formula	symmetry	system	experimental value	method	remark	result
ZrNi6Si6	P6/mmm	-	-	MACE-MPA-0 (machine-learned potential)	without LO-TO splitting	highest-frequency Γ mode without LO–TO splitting 441 cm⁻¹
In4PAs3	Cm	-	-	r2SCAN	without LO-TO splitting	highest-frequency Γ mode without LO–TO splitting 301 cm⁻¹
InF3	Pm-3m	-	-	r2SCAN	doubtful	hole effective mass mh* harmonically averaged over directions 3.115 mₑ
HfRuCoNi	F-43m	-	-	PET-OMat-S (machine-learned potential)	-	V/N 14.2 Å³ per atom
NbIrAl2	I-4m2	-	-	PBEsol	-	mass per unit volume 9.313 g/cc; average nearest-neighbor distance 2.720 Å; lattice constant a 3.846 Å; c-axis length 8.173 Å; mean distance d_avg of the 12 nearest atoms from the Ir site 2.777 Å
RuCoNiSi6	I4mm	-	-	PBE	-	V/N 13.7 Å³ per atom
NbMoRuCo	Pmmm	+2.4% biaxial strain in (001), no Poisson relaxation	-	MACE-MPA-0 (machine-learned potential)	-	strain-induced change in total energy 23.19 meV per atom; half-trace of the in-plane stress tensor (compression negative) 9.963 GPa
CdHgBr4	-	isolated sheet, εyy = +3.2%, other strain components zero, y in-plane and ⊥ shortest lattice vector	-	WC	-	computed electronic band gap 2.06 eV
L10 PtPd	P4/mmm	-1% biaxial strain in the (001) plane	-	rVV10	-	electronic DOS in a window of about ±0.2 eV centered on the Fermi energy 1.989 states/eV per atom; strain-induced change in total energy 1.951 meV per atom; half-trace of the in-plane stress tensor (compression negative) -1.906 GPa
MgCdS2	P3m1	-	-	PBE	-	computed minimum direct band gap 1.917 eV
NbW3S3Se5	Cm	-1.5% uniaxial strain along [001]	-	PBE+D3(BJ)	doubtful	electronic DOS in a window of about ±0.4 eV centered on the Fermi energy 0.270 states/eV per atom
RuNiCl6	-	isolated sheet	-	LAK	-	electron affinity 6.13 eV
rhombohedral BaTiO3	R3m	-	BaTiO3 (P4mm): smallest direct gap = 3.05 eV (298 K, optical absorption)	GW (G0W0 from PBE)	doubtful: the step to a band edge, which was taken from another method's bands, may not hold here	computed minimum direct band gap 4.262 eV
BiSb3Se3Te3	-	isolated sheet	-	PBE	-	computed electronic band gap 0.64 eV
L12 Ni3Mn	Pm-3m	-	volume = 11.60 Å³/atom (diffraction)	PBEsol	-	V/N 10.8 Å³ per atom
InVCSn	P3m1	at p = 1.5 GPa	-	r2SCAN	-	net spin moment 0.43 μ_B/atom